## hexagonal Mg-Au compound Mg3Au in #194
DFT-PBE results
length of lattice vector a: 4.704 Å
lattice parameter c: 8.537 Å
experiment: a = 4.63, c = 8.44 Å (DO_18)

## MgBi, (11-20) film, about 9 Å thick
DFT-PBEsol results
length of lattice vector a: 4.635 Å
unit-cell edge length b: 6.316 Å
mean nearest-neighbour distance: 3.004 Å
geometric thickness (center to center of the outermost atoms): 6.780 Å

## monoclinic SrPd2As2 (strontium palladium arsenide) in #10, Pt substituting for Pd, 1/12 substitution
DFT-r2SCAN results
length of lattice vector a: 4.281 Å
unit-cell edge length b: 4.306 Å
lattice parameter c: 5.497 Å
average bond length at the dopant site (4 nearest neighbors): 2.551 Å
lattice volume change on a per-atom basis: 0.106 %

## rhombohedral ZnAl3C3 (zinc aluminum carbide) in #160, Cd substituting for Zn, Cd doping level: 25%
DFT-PBEsol results
length of lattice vector a: 3.386 Å
lattice parameter c: 25.20 Å
average bond length at the dopant site (4 nearest neighbors): 2.305 Å
lattice volume change on a per-atom basis: 2.233 %

## MoSSe, Ta substituting for Mo in a sheet, 1/12 substitution
DFT-PBE results
length of lattice vector a: 3.271 Å
geometric thickness (center to center of the outermost atoms): 3.233 Å
average bond length at the dopant site (6 nearest neighbors): 2.522 Å
change in the in-plane area per atom: 1.338 %

## Si2CGe in P3m1
DFT-PBEsol results
length of lattice vector a: 3.416 Å
lattice parameter c: 5.968 Å

## monoclinic Y2TaNbO8 (yttrium tantalum niobium oxide) in #5, Zr substituting for Y (site 2 of 2), 1/4 substitution
DFT-r2SCAN results
length of lattice vector a: 6.957 Å
unit-cell edge length b: 10.84 Å
lattice parameter c: 5.080 Å
average bond length at the dopant site (8 nearest neighbors): 2.242 Å
lattice volume change on a per-atom basis: -2.512 %

## CrB-type NiB, Cu substituting for Ni, Cu doping level: 12.5%
DFT-PBE results
length of lattice vector a: 2.974 Å
unit-cell edge length b: 7.393 Å
lattice parameter c: 2.986 Å
average bond length at the dopant site (7 nearest neighbors): 2.216 Å
lattice volume change on a per-atom basis: 1.424 %

## alpha-SnO, Sb substituting for Sn, Sb doping level: 12.5%
rev-vdW-DF2 results
length of lattice vector a: 3.826 Å
lattice parameter c: 4.702 Å
average bond length at the dopant site (4 nearest neighbors): 2.131 Å
lattice volume change on a per-atom basis: -3.968 %

## tetragonal TlS in #140, Pb substituting for Tl (10-fold site), 1/16 substitution
DFT-r2SCAN results
length of lattice vector a: 7.770 Å
lattice parameter c: 6.937 Å
average bond length at the dopant site (10 nearest neighbors): 3.296 Å
lattice volume change on a per-atom basis: -2.178 %

## tetragonal SrCu2Sb2 (strontium copper antimonide) in #129
DFT-r2SCAN results
length of lattice vector a: 4.566 Å
lattice parameter c: 10.76 Å
theoretical density: 6.788 g/cc
mean nearest-neighbour distance: 2.783 Å
minimum distance between any two atoms: 2.568 Å
experiment: a = 4.516, c = 10.901 Å (CaBe2Ge2-type tetragonal, 300 K, powder XRD)

## monoclinic Rb2GeSe3 in #12
DFT-PBEsol results
length of lattice vector a: 13.89 Å
unit-cell edge length b: 7.069 Å
lattice parameter c: 9.988 Å
lattice parameter β (conventional cell): 124.5 deg
experiment: a = 13.885, b = 7.133, c = 9.984 Å (X-ray diffraction, on the paper's own axes)